First-principles data

CsCl-type rhodium aluminide was studied in SevenNet-l3i5 (machine-learned potential), where its formation energy equals -1.11 eV per atom. Experiment gives it a formation enthalpy of -212.7 kJ/mol, or -1.102 eV/atom (powder, direct synthesis calorimetry).
InAu2Sb3 [Imm2] was studied in TPSS, where its density of states within about 0.2 eV of the Fermi level equals 0.460 states/eV per atom.
Within optB86b-vdW, GeGa2Te4 [R-3m] ([0001] axis strained by +3%, remaining dimensions unchanged) is found to have a density of states within about 0.2 eV of the Fermi level of 0.376 states/eV per atom.
ZrNbN2 [P4/mmm] was studied in RPBE, where its density of states within about 0.2 eV of the Fermi level equals 0.469 states/eV per atom and its mean Fermi velocity equals 7.859 10⁵ m/s.
Ni4EuBaP4 [C2/m] was studied in PBEsol, where its lattice constant a equals 11.67 Å, its lattice constant b equals 3.863 Å, its lattice constant c equals 7.746 Å, its density equals 6.527 g/cm³, its mean distance to the nearest neighbour equals 2.399 Å and its β of the conventional cell equals 109.2 °.
Within LDA, GaInCo4 [P-6m2] is found to have a density of states within about 0.2 eV of the Fermi level of 1.671 states/eV per atom, a spin polarisation near the Fermi level of -64.40 % and a largest spin moment on one atom of 1.312 μB.
T′-phase neodymium cuprate ((001) plane strained biaxially by -3%) was studied in PBE, where its volume equals 12.8 Å³ per atom. In the lab, unstrained Nd2CuO4 (I4/mmm) shows a volume of 13.53 Å³/atom (diffraction).
Within PBEsol, Fe4TaCa [F-43m] ((001) plane strained biaxially by +3%) is found to have a density of states within about 0.2 eV of the Fermi level of 0.748 states/eV per atom, a spin polarisation near the Fermi level of 11.04 %, a largest spin moment on one atom of 1.768 μB and a mean in-plane stress, positive in tension of 4.848 GPa.
MoSeTe [P-3m1] (-1.2% biaxial strain in the (0001) plane) was studied in PBE0@PBE, where its computed band gap equals 1.58 eV.
Al3Ti3C5 [P6_3/mmc] was studied in PBE (remark: doubtful: it includes the strain energy of another functional's geometry), where its formation energy equals -0.53 eV per atom.
C15 Mg2Ce [Fd-3m] was studied in PBEsol, where its magnetic moment equals 0.35 μB per atom.
Ge5SiN8 [Pm] (+2% biaxial strain in the (100) plane, other dimensions held) was studied in HSEsol, where its computed band gap equals 3.52 eV.
Within PBEsol, MgHgSeTe [Pmm2] (remark: without LO-TO splitting) is found to have a highest zone-center phonon of 271 cm⁻¹.
TaYLa2O7 [Cmmm] was studied in HSE06, where its computed band gap equals 4.71 eV.
ZnMg3O4 [Cmmm] was studied in HSE06@PBE, where its computed smallest direct gap equals 5.359 eV.
AlGaAs2 [P3m1] (33% unlike-species pairs, P3m1 ordering) was studied in PBE0 (remark: doubtful: it includes the strain energy of another functional's geometry), where its energy relative to the P3m1 order with 17% unlike pairs equals 0.785 meV/atom.
Within LDA, a sheet of GeSb2Se4 (uniaxial strain of +2% in the sheet plane, transverse to the shortest primitive vector) (remark: doubtful) is found to have a work function of 4.96 eV.
potassium hexafluorohafnate (K2HfF6) [C2/c] (+2% (001) biaxial strain, out-of-plane dimension fixed) was studied in PBEsol (remark: doubtful), where its electron effective mass equals 1.84 electron masses.
Within PBE, IrRuGeSi [Pmn21] is found to have a density of states within about 0.2 eV of the Fermi level of 0.338 states/eV per atom.
Within PBEsol, Sn3Ta3C4Ge2 [P3m1] is found to have a density of states within about 0.4 eV of the Fermi level of 0.479 states/eV per atom.
Within PBEsol, SnSi2O6 [C222] (under 3 GPa pressure) is found to have a volume of 15.7 Å³ per atom.
Within AM05, GeSc2Te4 [I-4m2] (remark: doubtful: it includes the strain energy of another functional's geometry) is found to have a formation energy of -0.81 eV per atom.
Within r2SCAN+rVV10, MnCo7 [P4/mmm] (+3% biaxial strain in the (001) plane) is found to have a density of states within about 0.2 eV of the Fermi level of 0.890 states/eV per atom, a spin polarisation near the Fermi level of -68.96 % and a largest spin moment on one atom of 3.280 μB.
Within vdW-DF, Cu2P2O7 [C2] (on the lattice of Cu2V2O7) (remark: doubtful: it relaxed to a cell whose proportions differ from the given one's by over 8%) is found to have a magnetic moment of 0.00 μB per atom.